MoSi2-type TaNi₂ by PBE -> unit-cell parameter a 3.176 Å, unit cell dimension c 7.893 Å, ρ_calc 12.44 g/cm^3, mean nearest-neighbour distance 2.601 Å [experimental value: a = 3.154, c = 7.905 Å (diffraction)]
rhombohedral molybdenum diboride by rVV10 (remark: doubtful: it includes the strain energy of another functional's geometry) -> formation enthalpy -0.38 eV/atom [experimental value: MoB2 (phase not stated): formation enthalpy = -23 kcal/mol (298 K)]
rock-salt TaC (Fm-3m) by PBEsol -> bulk elastic modulus 345 GPa [experimental value: bulk modulus = 283 GPa (rock salt, single crystal, from measured single-crystal elastic constants)]
MgZn2O3 (Imm2) by PBEsol -> longest Mg–neighbour distance in the first coordination sphere 1.970 Å
Mg₂SnGeO₆ (R3), pressure: 8 GPa by PBEsol -> (V − V0)/V0 -4.492 %
isoferroplatinum (Pt₃Fe) by PBEsol (remark: not the ground state) -> average DOS within approximately ±0.2 eV of the Fermi level 1.173 states/eV per atom, mean Fermi velocity ⟨vF⟩ 2.973 10⁵ m/s, near-EF spin polarization -37.38 %, highest spin magnetic moment among all atomic sites 3.185 μ_B, unscreened plasma energy averaged over polarisation directions 5.860 eV, ρ0λ averaged over transport directions 7.485 10⁻¹⁶ Ω m² [experimental value: ordered moment = 3.3 μB (Cu3Au type, for Fe, 0 K, saturation moment)]
MgTiO3 (R3m) by PBEsol -> minimum optical phonon frequency ω_min at the Γ point (imaginary modes negative) -109.6 cm-1
VWO₅ (I4mm), pressure: 4.5 GPa by PBEsol -> average DOS within approximately ±0.2 eV of the Fermi level 0.297 states/eV per atom
BeCo (Pm-3m) by HSE06 -> highest spin magnetic moment among all atomic sites 0.014 μ_B
ReMoO₆ (P4/mmm), pressure: 7.5 GPa by revTPSS -> computed bandgap energy 0.00 eV
TlSbPBr (R3m), biaxially strained by +1.6% in the (0001) plane by WC -> average DOS within approximately ±0.2 eV of the Fermi level 0.113 states/eV per atom
Mn₂HgSi (P4/mmm) by PBE -> ρ_calc 9.864 g/cm^3, mean nearest-neighbour distance 2.556 Å, unit-cell parameter a 2.796 Å, unit cell dimension c 7.291 Å, mean Si-site bond distance (CN = 10) 2.540 Å
TiSiC₂ (P3m1), +1.6% (112̄0) biaxial strain, out-of-plane dimension fixed by PBEsol -> mean nearest-neighbour distance 1.932 Å, shortest bond length from C to its first coordination sphere 1.898 Å, longest C–neighbour distance in the first coordination sphere 2.132 Å
lead zirconate titanate 50/50 (Pb₂ZrTiO₆) (P4/mmm) by r2SCAN -> formation enthalpy -2.62 eV/atom
rock-salt silver monofluoride (Fm3̄m), +2.4% strain applied along the [001] axis by revPBE -> computed bandgap energy 0.00 eV [experimental value: unstrained AgF (Fm-3m): band gap = 2.8 eV (4.8 K)]
SnPtS2Te2 (P2/m), +1.5% biaxial strain in the (001) plane, other dimensions held by PBEsol -> mean nearest-neighbour distance 2.539 Å, shortest bond length from S to its first coordination sphere 2.394 Å, longest S–neighbour distance in the first coordination sphere 2.672 Å